Computed values

Q: What does HSE06 with spin-orbit coupling give for cubic Tl3NbTe4 in I-43m, cubic?
A: The HSE06 direct–fundamental gap difference including SOC is 0.14 eV and the Eg(HSE06) − Eg(HSE06+SOC) is 0.29 eV.

Task: estimate the DFT (r2SCAN) result for Sm8HfPd7Sb16 in I-4m2.
Answer: D_calc 8.64 g/cm³, ΔE vs. competing phases 60 meV atom⁻¹ and DOS(EF) 0.54 per eV per atom

Q: What does hybrid DFT (HSE06) give for tetragonal HgIn2Se4 in I-4, tetragonal?
A: The calculated band-gap energy is 1.45 eV.
As measured, HgIn2Se4 (I-4) has a band gap of 1.45 eV.

Task: estimate the DFT (r2SCAN) result for the O self-interstitial in cubic Zr3Zn2O in P4_132, cubic.
Answer: binding energy of a single interstitial O atom 3.63 eV, lattice volume expansion due to a single oxygen interstitial 10.7 Å³ and change in total magnetic moment of the cell on adding one O atom -1.27 μ_B